Crystal, Symmetry, Case, expt., Functional, Remark, Calculated minimum direct energy gap [eV]
NaLiS2, P3m1, -, -, WC, -, 1.123
BiOBr, P4/nmm, on the lattice of BiOCl, "unstrained BiOBr (P4/nmm): smallest direct gap = 3.0 eV (293 K, optical absorption)", PBE+D3(BJ), -, 2.547
In5Ga3Te8, C2, -, -, HSE06@PBE, -, 0.705
YNbO4, P21, -1.6% biaxial strain in the (100) plane, unstrained YNbO4 (C2/c): band gap = 4.1 eV, HSE06@PBE, -, 4.691
Na3As-type Li3P, -, "+3% biaxial strain in the (0001) plane, other dimensions held", -, GW (G0W0@PBEsol), -, 2.954
Rb2AuAlF6, Fm-3m, -, -, TPSS, -, 1.490
wurtzite AlAs, -, +1.5% biaxial strain in the (0001) plane, "unstrained AlAs (zincblende, F-43m): smallest direct gap = 3.14 eV (300 K, transmission)", GW (G0W0@LDA), -, 2.003
Ga2AlN3, Cc, -3% biaxial strain in the (001) plane, "Ga2AlN3 (alloy, P63mc): band gap = 4.09 eV (film, photoluminescence peak)", PBE+D3(BJ), -, 2.489
In2TeS, Ima2, +4.5% shear strain between [100] and [010], -, optB88-vdW, doubtful: the gap is so narrow that the bands may be crossed or inverted, 0.084
SrPbZrSnO6, I-4, -, -, HSE06, -, 4.542
orthorhombic BaBr2, -, -, -, GLLB-SC, -, 7.345
cotunnite-type BaH2, -, -, -, LAK, -, 3.989
Lu4AlNbO10, Cc, +4.5% biaxial strain in the (001) plane, -, AM05, -, 3.859
quartz (SiO2), P3221, -, "SiO2 (P42/mnm): optical gap = 8.75 eV (single crystal, 290 K, optical absorption threshold)", HSE06@PBE, -, 7.880
AlScO3, P3m1, at 4.5 GPa, -, HSE06, -, 5.517
La2SSe2, P-6m2, -0.5% biaxial strain in the (10-10) plane, -, PBE+D4, -, 1.418